Computed values

compound  symmetry  case  functional  remark  result  experiment
SnZrO₃  Amm2  -  LMBJ  -  hole mass (harmonic mean over directions) 0.680 m_e  -
PdS₆Br₂  P1̄  [001] axis strained uniaxially by -0.5%  r2SCAN+rVV10  -  hole mass (harmonic mean over directions) 1.278 m_e; energy relative to the unstrained cell 0.044 meV/atom; uniaxial stress, positive in tension -0.096 GPa  -
Rb₄BeAsP  P1  -  r2SCAN  doubtful  hole mass (harmonic mean over directions) 1.967 m_e  -
InBO₃  R3̄c  lattice fixed to that of FeBO₃  r2SCAN  -  hole mass (harmonic mean over directions) 1.311 m_e  -
C₁₈H₁₀F₃NO₆S₄  P1̄  under 3 GPa  optPBE-vdW  doubtful  hole mass (harmonic mean over directions) 2.524 m_e  -
KFeSe2  C2/c  -1.5% biaxial strain in the (001) plane  r2SCAN  -  hole mass (harmonic mean over directions) 1.024 m_e; largest spin moment on one atom 3.367 μB; energy relative to the unstrained cell 1.713 meV/atom; mean in-plane stress, positive in tension -0.603 GPa  unstrained KFeSe2 (C2/c): ordered moment 3 μB (powder, for Fe, neutron diffraction)
scheelite LuVO₄  -  (110) plane strained biaxially by -2.4%  PBEsol  doubtful  hole mass (harmonic mean over directions) 1.765 m_e  -
SiSn  F4̄3m  (111) plane strained biaxially by -0.75%  GLLB-SC  -  hole mass (harmonic mean over directions) 0.125 m_e  -
CdAl₄Sb₄Se  R3m  -  mTASK  -  hole mass (harmonic mean over directions) 0.281 m_e  -
Sb2Si3S9  P63/m  +2% biaxial strain in the (0001) plane, other dimensions held  rev-vdW-DF2  -  hole mass (harmonic mean over directions) 1.872 m_e; energy relative to the unstrained cell 3.518 meV/atom; mean in-plane stress, positive in tension 1.129 GPa  -
PbCd4Se5  Imm2  -1.5% uniaxial strain along [001]  r2SCAN  -  hole mass (harmonic mean over directions) 2.596 m_e; energy relative to the unstrained cell 0.392 meV/atom; uniaxial stress, positive in tension -0.221 GPa  -
Sr₂ZrSnO₆  P2₁/c  -  PBEsol  doubtful  hole mass (harmonic mean over directions) 2.432 m_e  -
CdGeO₃  R3̄c  -  PBEsol  -  hole mass (harmonic mean over directions) 1.909 m_e  -
Cd₂Zr₃O₈  C2/m  (010) plane strained biaxially by +1%  r2SCAN  doubtful  hole mass (harmonic mean over directions) 1.690 m_e  -
BaPbSn2O6  Pmm2  -  PBEsol  doubtful  hole mass (harmonic mean over directions) 1.357 m_e  -
C4H10Cl2N10Zn  C2/c  -  HSE06  doubtful  hole mass (harmonic mean over directions) 9.232 m_e  -
RbKS  Pnma  -  MS-PBEl  -  hole mass (harmonic mean over directions) 2.060 m_e  -
CaC2  I4/mmm  +1.5% biaxial strain in the (001) plane  optB88-vdW  -  hole mass (harmonic mean over directions) 2.619 m_e; energy relative to the unstrained cell 2.799 meV/atom; mean in-plane stress, positive in tension 1.813 GPa  -
HgI  I4/mmm  -  BEEF-vdW  -  hole mass (harmonic mean over directions) 1.248 m_e  -
SrCu2O2  I41/amd  +2% biaxial strain in the (100) plane, other dimensions held  PBEsol  -  hole mass (harmonic mean over directions) 0.762 m_e; energy relative to the unstrained cell 7.432 meV/atom; mean in-plane stress, positive in tension 4.167 GPa  -
SrH₂F₄  Fddd  lattice fixed to that of CaH₂F₄  GLLB-SC  doubtful  hole mass (harmonic mean over directions) 3.374 m_e  -
Cd₅S₃Se₂  Cm  -  LDA  -  hole mass (harmonic mean over directions) 0.172 m_e  -
Cd₂Zn₂SeTe₃  Fmm2  -  r2SCAN  -  hole mass (harmonic mean over directions) 0.230 m_e  -
C50H48N6S2  P-1  -  SCC-DFTB+LJ (tight binding)  doubtful  hole mass (harmonic mean over directions) 5.312 m_e  -
RbLi₂AsCl₆  R3̄  -  r2SCAN  -  hole mass (harmonic mean over directions) 4.087 m_e  -
C₁₀H₂I₂O₂S₂  P2₁/c  under 6 GPa  MS-PBEl  -  hole mass (harmonic mean over directions) 2.142 m_e  -
Cu₂Bi₂ZrO₄SeS  Cmcm  -  PBEsol  doubtful  hole mass (harmonic mean over directions) 0.686 m_e  -
C₂H₆Zn  P2₁/c  lattice fixed to that of C₂H₆Hg  r2SCAN+D3(BJ)  doubtful  hole mass (harmonic mean over directions) 3.126 m_e  -
Fr4Mg2Se3O  Cm  -  PBEsol  -  hole mass (harmonic mean over directions) 1.807 m_e  -
Sc3Ga2N5  I-4m2  -  PBEsol  -  hole mass (harmonic mean over directions) 1.054 m_e  -
PbS  P6₃mc  (0001) plane strained biaxially by -1%  r2SCAN-L  -  hole mass (harmonic mean over directions) 0.421 m_e  unstrained PbS (Fm-3m): hole mass 0.1 m_e
face-centered cubic Ar  -  (111) plane strained biaxially by +0.8%  r2SCAN+D3(BJ)  doubtful  hole mass (harmonic mean over directions) 2.941 m_e  -